Calculated properties

At the MACE-MPA-0 (machine-learned potential) level, NaBiO2 in R-3m, no. 166 shows a G_VRH of 30.95 GPa, a Young's modulus (Voigt–Reuss–Hill average) of 79.37 GPa, a second-order elastic constant C11 of 134.2 GPa, a second-order elastic constant C12 of 53.55 GPa, a second-order elastic constant C13 of 28.48 GPa and a second-order elastic constant C33 of 82.36 GPa.
According to PET-MAD-S 1.6 (machine-learned potential), GaAl6SbAs6 in Cm, no. 8 has a G_VRH of 37.76 GPa, a Young's modulus (Voigt–Reuss–Hill average) of 94.68 GPa, a νH of 0.254, a Vickers hardness HV from an empirical formula of 5.701 GPa, a polycrystalline longitudinal sound velocity of 5.346 km s⁻¹ and an aggregate shear-wave velocity VS of 3.071 km s⁻¹.
At the PBE level, carbon (C) in Fd-3m, no. 227 shows a G_VRH of 519.3 GPa, a Young's modulus (Voigt–Reuss–Hill average) of 1115 GPa, a second-order elastic constant C11 of 1053 GPa, a second-order elastic constant C12 of 126.4 GPa and a second-order elastic constant C44 of 560.3 GPa. When it is measured, the shear modulus is 535 GPa (diamond, Voigt-Reuss-Hill average), the Young's modulus is 1141 GPa (diamond, natural diamond), the C11 is 1076 GPa (diamond, 300 K), the C12 is 125 GPa (diamond, 300 K) and the C44 is 576 GPa (cubic, single crystal).
At the PET-OMAD-S (machine-learned potential) level, ZrTi2VSi4 in Pmmm, no. 47 shows a G_VRH of 50.51 GPa, a Young's modulus (Voigt–Reuss–Hill average) of 134.8 GPa, a νH of 0.334, a polycrystalline longitudinal sound velocity of 6.380 km s⁻¹, an aggregate shear-wave velocity VS of 3.183 km s⁻¹ and a Debye temperature from elastic constants of 435.2 K.
At the MACE-MPA-0 (machine-learned potential) level, Ni6TaGeSi in P-6, no. 174 shows a G_VRH of 53.34 GPa, a Young's modulus (Voigt–Reuss–Hill average) of 146.0 GPa, a second-order elastic constant C11 of 282.6 GPa, a second-order elastic constant C12 of 170.6 GPa, a second-order elastic constant C13 of 139.3 GPa and a second-order elastic constant C33 of 223.8 GPa.
At the Stillinger-Weber (force field) level, Zn2SeTe in P3m1 shows a G_VRH of 32.72 GPa, a Young's modulus (Voigt–Reuss–Hill average) of 86.14 GPa, a second-order elastic constant C11 of 132.3 GPa, a second-order elastic constant C12 of 63.29 GPa, a second-order elastic constant C13 of 49.15 GPa and a second-order elastic constant C33 of 118.8 GPa.
At the PBEsol level, Na6CdI8 in Fm-3m, no. 225 shows a G_VRH of 7.97 GPa, a Young's modulus (Voigt–Reuss–Hill average) of 20.16 GPa, a second-order elastic constant C11 of 29.28 GPa, a second-order elastic constant C12 of 6.72 GPa and a second-order elastic constant C44 of 6.30 GPa.
According to SevenNet-l3i5 (machine-learned potential), HfZrVN3 in Imm2, no. 44 has a G_VRH of 104.0 GPa, a Young's modulus (Voigt–Reuss–Hill average) of 274.2 GPa, a νH of 0.318, a polycrystalline longitudinal sound velocity of 6.547 km s⁻¹, an aggregate shear-wave velocity VS of 3.383 km s⁻¹ and a Debye temperature from elastic constants of 506.4 K.
According to PBE, zinc(II) selenide (ZnSe) in P6_3mc, no. 186 (at the lattice parameters of MnSe) has a G_VRH of 24.11 GPa, a Young's modulus (Voigt–Reuss–Hill average) of 58.55 GPa, a second-order elastic constant C11 of 66.48 GPa, a second-order elastic constant C12 of 19.55 GPa and a second-order elastic constant C13 of 13.87 GPa. As measured, unstrained ZnSe (F-43m) has a shear modulus of 29.1 GPa and a Young's modulus of 71 GPa (298 K, Irtran 4).
According to MACE-MPA-0 (machine-learned potential), PtNiAl4 in I422 has a G_VRH of 52.51 GPa, a Young's modulus (Voigt–Reuss–Hill average) of 139.6 GPa, a second-order elastic constant C11 of 210.6 GPa, a second-order elastic constant C12 of 141.2 GPa, a second-order elastic constant C13 of 69.00 GPa and a second-order elastic constant C33 of 246.4 GPa.
At the SevenNet-l3i5+D3(BJ) (machine-learned potential) level, InGa3Se3S in P3m1, no. 156 shows a G_VRH of 14.24 GPa, a Young's modulus (Voigt–Reuss–Hill average) of 37.79 GPa, a second-order elastic constant C11 of 78.04 GPa, a second-order elastic constant C12 of 36.09 GPa, a second-order elastic constant C13 of 15.63 GPa and a second-order elastic constant C33 of 51.16 GPa.
At the CHGNet 0.3.0 (machine-learned potential) level, chalcopyrite zinc tin phosphide shows a G_VRH of 11.67 GPa, a Young's modulus (Voigt–Reuss–Hill average) of 32.93 GPa, a second-order elastic constant C11 of 75.22 GPa, a second-order elastic constant C12 of 54.21 GPa, a second-order elastic constant C13 of 54.78 GPa and a second-order elastic constant C33 of 73.43 GPa.
At the PET-MAD-S 1.6 (machine-learned potential) level, Al5P2As3 in R3m, no. 160 shows a G_VRH of 42.44 GPa, a Young's modulus (Voigt–Reuss–Hill average) of 106.4 GPa, a second-order elastic constant C11 of 136.9 GPa, a second-order elastic constant C12 of 43.99 GPa, a second-order elastic constant C13 of 34.78 GPa and a second-order elastic constant C33 of 146.3 GPa.
According to PBE+U, nickel(II) oxide (NiO) in R-3m, no. 166 has a G_VRH of 105.4 GPa, a Young's modulus (Voigt–Reuss–Hill average) of 268.4 GPa, a second-order elastic constant C11 of 335.5 GPa, a second-order elastic constant C12 of 126.2 GPa, a second-order elastic constant C13 of 132.9 GPa and a second-order elastic constant C33 of 317.3 GPa. In the lab, NiO (R-3m) shows a shear modulus of 89.5 GPa (trigonal, single crystal, 300 K, Hill average from single-crystal constants, ultrasonic pulse) and a Young's modulus of 231.9 GPa (single crystal, 298 K, Voigt-Reuss-Hill average of measured pseudocubic elastic constants).
According to PET-OMat-S (machine-learned potential), Te2MoO9 in P-3m1 has a G_VRH of 141.2 GPa, a Young's modulus (Voigt–Reuss–Hill average) of 333.0 GPa, a second-order elastic constant C11 of 382.8 GPa, a second-order elastic constant C12 of 53.48 GPa, a second-order elastic constant C13 of 107.8 GPa and a second-order elastic constant C33 of 262.9 GPa.
According to MS2, rocksalt gallium(III) nitride has a G_VRH of 157.1 GPa, a Young's modulus (Voigt–Reuss–Hill average) of 388.6 GPa, a second-order elastic constant C11 of 394.1 GPa, a second-order elastic constant C12 of 172.7 GPa and a second-order elastic constant C44 of 198.5 GPa. Experiment gives GaN (P63mc) a shear modulus of 123 GPa (isotropic average of measured elastic constants) and a Young's modulus of 295 GPa (nanoindentation).
According to LDA, Co4HfAl3 in Im-3m, no. 229 (remark: doubtful) has a G_VRH of 86.68 GPa, a Young's modulus (Voigt–Reuss–Hill average) of 227.4 GPa, a second-order elastic constant C11 of 273.9 GPa, a second-order elastic constant C12 of 165.5 GPa and a second-order elastic constant C44 of 118.8 GPa.
At the GFN1-xTB (tight binding) level, SiGe in R-3m, no. 166 shows a G_VRH of 40.03 GPa, a Young's modulus (Voigt–Reuss–Hill average) of 102.6 GPa, a second-order elastic constant C11 of 136.9 GPa, a second-order elastic constant C12 of 53.15 GPa, a second-order elastic constant C13 of 44.70 GPa and a second-order elastic constant C33 of 143.9 GPa.
According to SevenNet-0+D3(BJ) (machine-learned potential), HfSn3S7Se in P3m1, no. 156 has a G_VRH of 18.55 GPa, a Young's modulus (Voigt–Reuss–Hill average) of 46.77 GPa, a second-order elastic constant C11 of 112.3 GPa, a second-order elastic constant C12 of 38.01 GPa, a second-order elastic constant C13 of 12.94 GPa and a second-order elastic constant C33 of 25.32 GPa.
At the PET-MAD-S 1.6 (machine-learned potential) level, Ga3NPSb in P3m1, no. 156 shows a G_VRH of 30.65 GPa, a Young's modulus (Voigt–Reuss–Hill average) of 81.22 GPa, a second-order elastic constant C11 of 108.3 GPa, a second-order elastic constant C12 of 62.05 GPa, a second-order elastic constant C13 of 48.96 GPa and a second-order elastic constant C33 of 166.1 GPa.
At the PBE+D3(BJ) level, Sr3NBi in Pm-3m shows a G_VRH of 38.98 GPa, a Young's modulus (Voigt–Reuss–Hill average) of 90.86 GPa, a second-order elastic constant C11 of 97.77 GPa, a second-order elastic constant C12 of 18.98 GPa, a second-order elastic constant C44 of 38.71 GPa and a νH of 0.165.
At the MACE-MPA-0 (machine-learned potential) level, Heusler LiAg2Sn shows a G_VRH of 14.50 GPa, a Young's modulus (Voigt–Reuss–Hill average) of 40.19 GPa, a second-order elastic constant C11 of 61.46 GPa, a second-order elastic constant C12 of 57.06 GPa, a second-order elastic constant C44 of 38.44 GPa and a νH of 0.386.
According to MACE-MPA-0 (machine-learned potential), ZrTaB2 in P4/mmm, no. 123 has a G_VRH of 130.8 GPa, a Young's modulus (Voigt–Reuss–Hill average) of 328.1 GPa, a second-order elastic constant C11 of 383.1 GPa, a second-order elastic constant C12 of 192.2 GPa, a second-order elastic constant C13 of 91.97 GPa and a second-order elastic constant C33 of 484.7 GPa.
At the MACE-MPA-0 (machine-learned potential) level, Cr3AlN in Pm-3m shows a G_VRH of 71.16 GPa, a Young's modulus (Voigt–Reuss–Hill average) of 192.5 GPa, a second-order elastic constant C11 of 368.5 GPa, a second-order elastic constant C12 of 141.9 GPa, a second-order elastic constant C44 of 51.65 GPa and a νH of 0.352.
According to Stillinger-Weber (force field), Hg6S5Se in P3m1, no. 156 has a G_VRH of 23.18 GPa, a Young's modulus (Voigt–Reuss–Hill average) of 62.18 GPa, a second-order elastic constant C11 of 98.20 GPa, a second-order elastic constant C12 of 51.55 GPa, a second-order elastic constant C13 of 46.57 GPa and a second-order elastic constant C33 of 102.6 GPa.
At the EAM (force field) level, Fe2Au3Ni3 in Pmmm shows a G_VRH of 30.58 GPa and a Young's modulus (Voigt–Reuss–Hill average) of 85.34 GPa.
At the MACE-MPA-0 (machine-learned potential) level, HfNbC2 in Imma, no. 74 shows a G_VRH of 195.2 GPa, a Young's modulus (Voigt–Reuss–Hill average) of 482.1 GPa, a frequency of the highest optical mode at Γ in the computed cell of 717.6 cm⁻¹, an energy relative to the ordered P4/mmm structure of -5.508 meV atom⁻¹, a νH of 0.235 and a polycrystalline longitudinal sound velocity of 7.406 km s⁻¹.
At the PBE level, C40 chromium disilicide shows a G_VRH of 157.0 GPa, a Young's modulus (Voigt–Reuss–Hill average) of 371.9 GPa, a second-order elastic constant C11 of 403.4 GPa, a second-order elastic constant C12 of 65.98 GPa and a second-order elastic constant C13 of 105.2 GPa. As measured, it has a shear modulus of 147 GPa, a Young's modulus of 354.6 GPa, a C11 of 372.2 GPa (single crystal), a C12 of 45.3 GPa (single crystal) and a C13 of 82.6 GPa (single crystal).
According to PET-OMat-S (machine-learned potential), Ti2CoAuP2 in Pmn2_1, no. 31 has a G_VRH of 44.78 GPa and a Young's modulus (Voigt–Reuss–Hill average) of 120.7 GPa.
According to MACE-MPA-0 (machine-learned potential), Mo5Co3Pt2 in P4/mmm, no. 123 has a G_VRH of 118.6 GPa, a Young's modulus (Voigt–Reuss–Hill average) of 311.8 GPa, a second-order elastic constant C11 of 450.0 GPa, a second-order elastic constant C12 of 172.6 GPa, a second-order elastic constant C13 of 199.6 GPa and a second-order elastic constant C33 of 479.5 GPa.
According to PET-OMat-S (machine-learned potential), TaSi4C5 in R3m, no. 160 has a G_VRH of 118.4 GPa, a Young's modulus (Voigt–Reuss–Hill average) of 297.1 GPa, a second-order elastic constant C11 of 412.5 GPa, a second-order elastic constant C12 of 104.2 GPa, a second-order elastic constant C13 of 78.61 GPa and a second-order elastic constant C33 of 466.1 GPa.
At the PET-OMAD-S (machine-learned potential) level, Y3Sc2InP6 in P3m1, no. 156 shows a G_VRH of 44.20 GPa, a Young's modulus (Voigt–Reuss–Hill average) of 113.8 GPa, a second-order elastic constant C11 of 155.2 GPa, a second-order elastic constant C12 of 52.19 GPa, a second-order elastic constant C13 of 60.87 GPa and a second-order elastic constant C33 of 143.7 GPa.